Task: estimate the BLYP result for ilmenite-type MgGeO3 (R-3).
Answer: calculated bandgap energy 3.89 eV
Measurements on MgGeO3 (Pbca) find an optical gap of 5.68 eV (polycrystal, 295 K, diffuse reflectance).

Q: What does PBE0@PBE give for rhombohedral SrB₂SnO₆ (No. 148) (on the lattice of CaB2SnO6)?
A: The calculated bandgap energy is 7.09 eV.

Task: estimate the DFT-r2SCAN result for half-Heusler TiNiSn (at 2.5 GPa).
Answer: calculated bandgap energy 0.53 eV

Q: What does PBEsol+D3 give for CaGaSiH (P3m1) (-1.5% biaxial strain in the (0001) plane)?
A: The calculated bandgap energy is 0.16 eV.

Q: What does DFT (LDA) give for rhombohedral GaAlN₂ (No. 166)?
A: The calculated bandgap energy is 2.40 eV.

Task: estimate the vdW-DF-C09 result for trigonal SrZn₂As₂ (No. 164).
Answer: calculated bandgap energy 0.43 eV

Q: What does HSE06@PBE give for tetragonal MgCdSe₂ (No. 115)?
A: The calculated bandgap energy is 2.38 eV.

Task: estimate the HSE06@PBE result for Mg3Sb2 (P-3m1).
Answer: calculated bandgap energy 0.65 eV
Experiment gives Mg3Sb2 (P-3m1) a band gap of 0.82 eV (hexagonal).

Task: estimate the revPBE result for WNbC2 (Pmm2).
Answer: calculated bandgap energy 0.00 eV

Q: What does GW (G0W0@PBE) give for trigonal Ga₂InP₃ (No. 156)?
A: The calculated bandgap energy is 1.72 eV.

Q: What does HSE03 give for tetragonal YScAl₂N₄ (No. 99)?
A: The calculated bandgap energy is 1.05 eV.

Q: What does PW91 give for NaCl-type ScAs (at 4 GPa)?
A: The calculated bandgap energy is 0.00 eV.
Measurements on ScAs (Fm-3m) at ambient pressure find a band gap of 0 eV (metallic, no gap).

Task: estimate the DFT-PBEsol result for epsilon-FeSi (at 4 GPa) (remark: doubtful: the gap is so narrow that the bands may be crossed or inverted).
Answer: calculated bandgap energy 0.12 eV
As measured, FeSi (ε, B20, P213) at ambient pressure has a band gap of 0.06 eV.

Q: What does HSE06@PBE give for InAlN2 (R3m) (+0.8% biaxial strain in the (0001) plane)?
A: The calculated bandgap energy is 1.91 eV.
As measured, Al0.5In0.5N (alloy, wurtzite, P63mc) has an optical gap of 2.56 eV (film, sputtered on sapphire, degenerate n-type 10^20-10^21 cm-3, Burstein-Moss shifted).

Q: What does HSE06@PBE give for zinc-blende BN?
A: The calculated bandgap energy is 5.87 eV.
Experimentally, it has a band gap of 6.5 eV (cubic).

Q: What does rSCAN give for Al2AsSb (P-4m2) (+1% biaxial strain in the (001) plane)?
A: The calculated bandgap energy is 1.02 eV.

Task: estimate the HSE06@PBE result for rhombohedral BaHgO₂ (No. 166).
Answer: calculated bandgap energy 3.93 eV

Q: What does DFT (LDA) give for CsBr (Fm-3m) (on the lattice of CsI)?
A: The calculated bandgap energy is 3.67 eV.
In experiments on unstrained CsBr (Pm-3m), the band gap is 7.3 eV.

Q: What does DFT-r2SCAN give for beta1-Cu₃Al?
A: The calculated bandgap energy is 0.00 eV.

Task: estimate the DFT-HSE06 result for tetragonal PbTiO3 (P4mm) (+2% biaxial strain in the (001) plane).
Answer: calculated bandgap energy 2.88 eV

Q: What does DFT-PBE give for defect chalcopyrite HgIn2Te4 (I-4)?
A: The calculated bandgap energy is 0.50 eV.
In the lab, it shows a band gap of 0.86 eV (defect chalcopyrite (uncertain), 298 K).

Task: estimate the DFT-PBEsol result for alpha-WC (-1.2% uniaxial strain along [0001]).
Answer: calculated bandgap energy 0.00 eV
As measured, unstrained WC (P-6m2) has a band gap of 0 eV (a metal, no gap).

Q: What does DFT-HSE06 give for trigonal SnSi₃ (No. 156) (-1% biaxial strain in the (0001) plane)?
A: The calculated bandgap energy is 0.59 eV.

Q: What does PBE0@PBE give for ZnTe (at 0.5 GPa)?
A: The calculated bandgap energy is 2.97 eV.
As measured, ZnTe (zincblende, F-43m) at ambient pressure has a band gap of 2.3 eV.

Q: What does DFT-PBEsol give for beta-Li3N (P63/mmc) (-3% uniaxial strain along [1-100])?
A: The calculated bandgap energy is 1.12 eV.
Measurements on unstrained Li3N (P6/mmm) find a band gap of 2.2 eV (300 K).

Task: estimate the DFT-PBEsol result for trigonal BeZnS₂ (No. 156) (-3% biaxial strain in the (0001) plane).
Answer: calculated bandgap energy 2.62 eV

Task: estimate the DFT-PBE result for InBNP (P3m1).
Answer: calculated bandgap energy 0.00 eV

Task: estimate the HSE06@PBE result for cubic KTaO₃ (No. 221) (at 10 GPa).
Answer: calculated bandgap energy 4.01 eV
In experiments on KTaO3 (cubic perovskite, Pm-3m) at ambient pressure, the band gap is 3.65 eV (77 K, second of two analyses of same data, Faraday effect).

Task: estimate the PBE0@PBE result for wurtzite AlN (P63mc) (at 1.5 GPa).
Answer: calculated bandgap energy 6.24 eV
When AlN (adamantine, P63mc) at ambient pressure is measured, the band gap is 6.2 eV (300 K).

Q: What does HSE06@PBE give for tetragonal BaHI (No. 129)?
A: The calculated bandgap energy is 3.43 eV.

Task: estimate the GW (G0W0@PBEsol) result for CdTe.
Answer: calculated bandgap energy 1.37 eV
When CdTe (F-43m) is measured, the band gap is 1.45 eV (bulk).

Q: What does DFT-PBEsol give for A15 Nb₃Ir (on the lattice of Nb3Au)?
A: The calculated bandgap energy is 0.00 eV.
Measurements on unstrained Nb3Ir (Pm-3n) find a band gap of 0 eV (a metal, no gap).